First-principles data

Ge4Ru2Y3 (space group C2/m, monoclinic) by r2SCAN meta-GGA -> V/N 19.8 A^3/atom
CuNi14W (space group P4/mmm, tetragonal) by r2SCAN meta-GGA -> V/N 10.9 A^3/atom
AgLaS3Sr (space group P21/m, monoclinic) by r²SCAN+rVV10 -> V/N 23.8 A^3/atom
EuSe3Zr (space group Pnma, orthorhombic) by r2SCAN meta-GGA -> V/N 25.4 A^3/atom; vs experiment: volume 24.99 Å³/atom (diffraction)
AuClCs4H2 (space group P2/m, monoclinic) by r²SCAN+rVV10 -> V/N 37.0 A^3/atom
Cl5Cs2FRe (space group I4mm, tetragonal) by r²SCAN+rVV10 -> V/N 28.4 A^3/atom
La2Rh3 (space group Cmce) by r2SCAN meta-GGA -> V/N 21.3 A^3/atom
Ca6PdPt2 (space group Immm, orthorhombic) by r2SCAN meta-GGA -> V/N 28.2 A^3/atom
Sr2SnO2Se2 (space group C2/m) by r2SCAN meta-GGA -> V/N 21.5 A^3/atom
Rh5IrIn6 (space group P2/m) by r2SCAN meta-GGA -> V/N 16.5 A^3/atom
CuMnGaTe4 (space group P4122) by r²SCAN+rVV10 -> V/N 25.6 A^3/atom
CuO5RhSr2 (space group Cmc21, orthorhombic) by r2SCAN meta-GGA -> V/N 12.9 A^3/atom
(H3O)Zr2(PO4)3 (space group C2) by r2SCAN meta-GGA -> V/N 12.6 A^3/atom
AlCMn2 (space group R3m, rhombohedral) by r2SCAN meta-GGA -> V/N 11.3 A^3/atom
SrTe2 (space group C2/c, monoclinic) by r²SCAN+rVV10 -> V/N 36.1 A^3/atom
Sn4YZr6 (space group R-3m, rhombohedral) by r2SCAN meta-GGA -> V/N 23.5 A^3/atom